SnSiO<sub>4</sub> (Cmmm)
functional: PET-OMAD-S (machine-learned potential)
volume: 9.9 Å³ per atom

RhCo (R-3m)
functional: DFT (LDA)
density of states within about 0.4 eV of the Fermi level: 1.512 states/eV per atom
largest spin moment on one atom: 1.608 μB

HfTiN<sub>2</sub>F<sub>2</sub> (P-4m2)
functional: SevenNet-l3i5 (machine-learned potential)
remark: without LO-TO splitting
highest zone-center phonon frequency: 595 cm⁻¹

Janus SnSSe, P3m1-type order, 50% pairs of dissimilar atoms
functional: r2SCAN+D3(BJ)
energy relative to the P3m1 order with 40% unlike pairs: 0.832 meV/atom

Au<sub>2</sub>BiSbSe<sub>4</sub> (Cc)
functional: HSEsol
calculated smallest direct gap: 1.686 eV

Ge<sub>2</sub>BiAsTe<sub>5</sub> (P3m1)
functional: DFT (LDA)
remark: doubtful: the gap is so narrow that the bands may be inverted
hole mass (harmonic mean over directions): 0.054 m_e

Sc<sub>3</sub>InN<sub>4</sub> (C2/m), C2/m-type order, 38% pairs of dissimilar atoms
functional: DFT-r2SCAN
volume: 11.8 Å³ per atom

La<sub>6</sub>Fe<sub>6</sub>As<sub>12</sub>P<sub>5</sub> (Fmm2)
functional: DFT-PBE
largest spin moment on one atom: 1.560 μB

LaZn (Pm-3m)
functional: DFT-PBEsol
lattice constant a: 3.688 Å
density: 6.761 g/cm³
mean distance to the nearest neighbour: 3.194 Å
experiment: a = 3.76 Å (B2)

ScInN<sub>2</sub> (R-3m), +2.4% (0001) biaxial strain
functional: PET-OMAD-S (machine-learned potential)
remark: without LO-TO splitting
highest zone-center phonon frequency: 545 cm⁻¹

AgCu<sub>7</sub>O<sub>4</sub> (R-3m), ε_[1-100] = -3%, uniaxial
functional: DFT-PBE
energy relative to the unstrained cell: 0.873 meV/atom
uniaxial stress, positive in tension: -0.624 GPa

cubic perovskite SrNbO<sub>3</sub> (Pm-3m)
functional: DFT-PBE
bulk modulus: 177 GPa

BeSc<sub>2</sub>P<sub>2</sub>Te (P-6m2)
functional: DFT-PBE
density: 3.289 g/cm³
mean distance to the nearest neighbour: 2.373 Å
lattice constant a: 4.081 Å
lattice constant c: 10.10 Å
mean distance from the Te site to its 6 nearest neighbours: 3.068 Å

WMoS<sub>2</sub>Se<sub>2</sub> (P3m1)
functional: DFT (LDA)
calculated band gap: 0.66 eV
experiment: WMoS2Se2 (alloy, P63/mmc): optical gap = 1.74 eV (nanostructure, UV-Vis absorbance)

Zr<sub>2</sub>TaNbSi<sub>4</sub> (P2/m), +1% (100) biaxial strain
functional: DFT-PBEsol
density of states within about 0.2 eV of the Fermi level: 0.578 states/eV per atom
energy relative to the unstrained cell: 0.985 meV/atom
mean in-plane stress, positive in tension: 0.882 GPa

Ga<sub>2</sub>Al<sub>2</sub>PAs<sub>3</sub> (Cm)
functional: DFT-PBEsol
mean electron effective mass: 0.09 electron masses